{"formula": "ZrTi4VN6", "sg": "P1, no. 1", "case": "neutral nitrogen vacancy (Vac_N) (next to 3 Ti, 2 V and 1 Zr), 36-atom cell", "xc": "PBEsol", "DOS within ~0.4 eV of EF [states/eV per atom]": 0.450}
{"formula": "V6Mo", "sg": "C2/m, no. 12", "xc": "PET-MAD-S 1.6 (machine-learned potential)", "ΔEf [eV atom⁻¹]": -0.07}
{"formula": "TiTaCr4", "sg": "F-43m, no. 216", "case": "manganese substituting for titanium (Mn_Ti), 1 in 4", "xc": "TM", "DOS within ~0.4 eV of EF [states/eV per atom]": 0.751, "spin polarization around the Fermi energy [%]": 14.70, "total spin moment per cell [μ_B]": 4.107, "maximum local spin moment [μ_B]": 3.076}
{"formula": "Zn3Ga2Ge3N8", "sg": "Cmm2, no. 35", "case": "lead substituting for gallium (Pb_Ga) (site 1 of 2), 1 in 4", "xc": "r2SCAN", "a-axis lattice constant [angstrom]": 6.405, "b [angstrom]": 6.457, "lattice parameter c [angstrom]": 9.262, "mean dopant-site bond length (CN = 4) [angstrom]": 2.212, "lattice volume change on a per-atom basis [%]": 3.537}
{"formula": "SrRh2B2", "sg": "Fddd, no. 70", "xc": "r2SCAN", "mean atomic volume [Å3/atom]": 15.1, "measured": "volume = 15.02 Å³/atom (diffraction)"}
{"formula": "LaTaGe", "sg": "P4/nmm, no. 129", "case": "(100) facet, 10.1 Å film", "xc": "PBEsol", "DOS within ~0.2 eV of EF [states/eV per atom]": 1.038}
{"formula": "CrMo2Au12", "sg": "I4/m, no. 87", "xc": "PBEsol", "calculated band gap [eV]": 0.00}
{"formula": "YCuP", "case": "(11-20) thin film, about 8 Å thick (on the ordered crystal's own axes)", "xc": "HSE06", "E_vac − EF [eV]": 3.82}
{"formula": "Au2SnSb", "sg": "R3m, no. 160", "xc": "HSE06", "DOS within ~0.2 eV of EF [states/eV per atom]": 0.389, "mean Fermi speed [10⁵ m/s]": 11.02}
{"formula": "Mn3Ga2Al", "sg": "Cmmm, no. 65", "case": "(100) facet, 7.6 Å film", "xc": "SevenNet-l3i5 (machine-learned potential)", "γ_surf [J/m^2]": 1.23}
{"formula": "Pd3Au2Al", "sg": "C2/m", "xc": "HSE12s", "DOS within ~0.4 eV of EF [states/eV per atom]": 0.219}
{"formula": "PbTe", "case": "(11-20) film, about 11 Å thick, with Ge for the outermost Pb", "xc": "HISS", "VBM depth below vacuum [eV]": 4.93}